Calculated properties

At the SevenNet-l3i5 (machine-learned potential) level, Ni₂Co₂FeAl₃ [I4mm] shows a formation energy of -0.49 eV per atom.
According to DFT (r2SCAN), SnHfGe2O8 [P2] has a formation energy of -2.30 eV per atom.
According to DFT (PBEsol), Pb₁₂S₁₀TeSe [C2/m] (remark: doubtful: it includes the strain energy of another functional's geometry) has a formation energy of -0.52 eV per atom.
According to DFT (r2SCAN), NiCoGeSi [Pmn2₁] has a formation energy of -0.31 eV per atom.
At the MACE-MPA-0 (machine-learned potential) level, alpha-SnO [P4/nmm] (remark: doubtful: it includes the strain energy of another functional's geometry) shows a formation energy of -1.40 eV per atom. When it is measured, the formation enthalpy is -280.71 kJ/mol (tetragonal, 298 K).
At the DFT (r2SCAN) level, cubic PdSe₂ shows a formation energy of -0.29 eV per atom.
At the DFT (PBE) level, ZrGeO₄ [Cmmm] (remark: doubtful: it includes the strain energy of another functional's geometry) shows a formation energy of -2.43 eV per atom.
According to MS2, ordered RbBSe₁.₂₅S₁.₇₅ [P1] (remark: doubtful: it includes the strain energy of another functional's geometry) has a formation energy of -0.77 eV per atom.
According to DFT (PBEsol), ilmenite NbLiO₃ (remark: doubtful: it includes the strain energy of another functional's geometry) has a formation energy of -2.51 eV per atom. Measurements on NbLiO3 (hexagonal, R3c) find a formation enthalpy of -1365.2 kJ/mol (298 K).
According to DFT (LDA), YGe₂SbTe₅ [P3m1] (remark: doubtful: it includes the strain energy of another functional's geometry) has a formation energy of -0.41 eV per atom.
According to PW91, ordered Ga₀.₅Al₀.₅P [R3m] (remark: doubtful: it includes the strain energy of another functional's geometry) has a formation energy of -0.55 eV per atom.
According to DFT (LDA), NbTiO₄ [I4̄m2] (remark: doubtful: it includes the strain energy of another functional's geometry) has a formation energy of -3.14 eV per atom.
According to rev-vdW-DF2, PtHfSe₃Te [Pm] has a formation energy of -0.73 eV per atom.
According to PET-OMat-S (machine-learned potential), Al₂GaAs₃ [P3m1] has a formation energy of -0.43 eV per atom.
At the DFT (PBE) level, Mg6Sb3As [R-3m] (remark: doubtful: it includes the strain energy of another functional's geometry) shows a formation energy of -0.27 eV per atom.
At the DFT (r2SCAN) level, chalcopyrite InLiTe₂ [I4̄2d] (remark: doubtful: it includes the strain energy of another functional's geometry) shows a formation energy of -0.78 eV per atom.
At the r²SCAN+D3(BJ) level, Ga₃Tl₃Se₅Te [Cm] shows a formation energy of -0.43 eV per atom.
At the DFT (PBE) level, NiCoSi₂ [Pmc2₁] shows a formation energy of -0.53 eV per atom.
According to DFT (LDA), ordered In₀.₄Ga₀.₄Al₀.₂P [Imm2] (remark: doubtful: it includes the strain energy of another functional's geometry) has a formation energy of -0.35 eV per atom.
At the PET-OMat-S (machine-learned potential) level, Ru₂NbTi [P4/mmm] shows a formation energy of -0.46 eV per atom.
At the PET-OMat-S+D3(BJ) (machine-learned potential) level, ordered In₀.₄Ga₀.₂Al₀.₄Sb [Cm] shows a formation energy of -0.04 eV per atom.
According to PBE+D3(BJ), ordered CdSn₀.₅Ge₀.₅O₃ [R3] has a formation energy of -1.47 eV per atom.
According to DFT (PBEsol), a sheet of Pb4Te3Se has a formation energy of -0.28 eV per atom.
According to DFT (r2SCAN), TiTaZr₂Si₈ [C222] (remark: doubtful: it includes the strain energy of another functional's geometry) has a formation energy of -0.49 eV per atom.
At the DFT (LDA) level, geikielite (TiMgO₃) [R3̄] shows a formation energy of -3.38 eV per atom. As measured, it has a formation enthalpy of -1570 kJ/mol (298 K, Kubaschewski's thermochemical tables).
According to DFT (LDA), ordered BiSbSe₀.₅Te₂.₅ [C2/m] (remark: doubtful: it includes the strain energy of another functional's geometry) has a formation energy of -0.17 eV per atom.
At the DFT (PBEsol) level, Na3LiC2O6 [Cm] shows a formation energy of -1.78 eV per atom.
At the DFT (PBEsol) level, AlGa7As4Sb4 [Pm] shows a formation energy of -0.20 eV per atom.
At the PET-OMAD-S (machine-learned potential) level, NbW3S4Se4 [Cm] (remark: doubtful: it includes the strain energy of another functional's geometry) shows a formation energy of -0.83 eV per atom.
According to DFT (PBEsol), Ni₃PtGe₂Si₂ [Amm2] (remark: doubtful: it includes the strain energy of another functional's geometry) has a formation energy of -0.40 eV per atom.
According to DFT (PBE), NbCu [P63/mmc] (remark: doubtful: it includes the strain energy of another functional's geometry) has a formation energy of 0.60 eV per atom.
According to PBE+D3, ordered CdSe₀.₅Te₀.₅ [R3m] (remark: doubtful: it includes the strain energy of another functional's geometry) has a formation energy of -0.51 eV per atom.